## Ti2Rh2SbAs (Pm), C on As's site, site 1a at 0.25 0 0.24
r²SCAN with HSE06 band edges results
remark: further charges may be stable
spectral width of the emission at T = 300 K (e⁻ capture, initial q = 0): 0.34 eV

## monoclinic SrNb2O6 (10-1), terminated by O (out of Nb2O), with O, O, O, 2 Nb (out of Nb2O) and O beneath, from the bulk band edges
HSE06 results
E_vac − E_VBM: 8.80 eV

## cobalt rhodium arsenide CoRhAs (Pnma), (210) facet, As-terminated, with Rh beneath
r2SCAN results
site-projected magnetic moment of the outermost Co atoms: 1.51 μB

## Sr(XeF2)3(PF6)2 (001) (C2/m), F-terminated, with F (out of Xe2F), F2P, F, F, 2 F, 2 Xe (out of Xe2F), 2 F, Sr and 2 F beneath, from the bulk band edges
r²SCAN+rVV10 results
E_vac − E_VBM: 10.77 eV

## ordered Mg0.75Zn0.25O (Cm), Mg_i center, in the growth that favours it most
r²SCAN with HSE06 band edges results
remark: further charges may be stable
formation energy (E_F = E_g/2): 2.32 eV

## cubic AlSb, V_Al center
HSE06 results
remark: further charges may be stable
zero-phonon line for electron capture in charge state -1: 0.93 eV
relaxation energy E_rel (electron capture, initial charge -1): 0.20 eV
average phonon energy for electron capture in charge state -1: 27 meV
Huang–Rhys factor S (lower bound, electron capture, q = -1): 7.5
classical ΔE_b for nonradiative electron capture at charge -1: 0.65 eV
vertical emission energy for radiative electron capture by the -1 state: 0.72 eV

## low quartz (SiO2), Sn_Si–F_O center
PBE0 results
(1+/0) level relative to the valence band maximum: 4.20 eV

## ZnSeO3 (Pnma), V_Zn center, in the growth that favours it most
r²SCAN with HSE06 band edges results
formation energy (E_F = E_g/2): 0.01 eV

## barium strontium oxide Ba2SrO3 (P-3m1), (10-11) facet, terminated by a half-occupied layer of Ba, with O and Ba beneath, from the bulk band edges
r2SCAN results
E_vac − E_VBM: 2.96 eV

## Ti4VIn3 intermetallic (P4/mmm), (001) facet, Ti-terminated, with V beneath and, on the other side, In-terminated, with Ti, In, Ti and In beneath
r2SCAN results
mean surface energy γ: 1.49 J/m2
half the trace of the mean surface stress tensor (tensile positive): 2.4 N/m

## chalcopyrite BeGeAs2, Ge_Be center, in the growth that favours it most
r²SCAN with HSE06 band edges results
remark: further charges may be stable
energy of formation for net charge +2 with the electron chemical potential at the VBM: 0.03 eV
energy of formation for net charge +1 with the electron chemical potential at the VBM: 1.20 eV
energy of formation for net charge 0 with the electron chemical potential at the VBM: 2.46 eV

## strontium lanthanum gallium oxide SrLaGaO4 (I4mm), La_Sr center
r²SCAN with HSE06 band edges results
remark: further charges may be stable
(1+/0) level relative to the valence band maximum: 4.77 eV
(1+/0) level's depth below the conduction band minimum: 0.01 eV

## RuGa3 intermetallic (P42/mnm), (001) facet, Ga-terminated, with Ga beneath, from the bulk band edges
HSE06 results
EA: 3.46 eV

## indium tungsten oxide InWO4 (P21/c), (001) facet, O-terminated, with O and InW beneath, from the bulk band edges
HSE06 results
E_vac − E_VBM: 4.99 eV

## AgAlO2 (Pna21)
r2SCAN results
cell volume per atom: 12.7 Å3/atom
expt.: volume = 12.73 Å³/atom (diffraction)

## NiAs-type ScTe (10-11), terminated by a half-occupied layer of Sc, with Te beneath
r²SCAN+rVV10 results
E_surf: 0.97 J/m2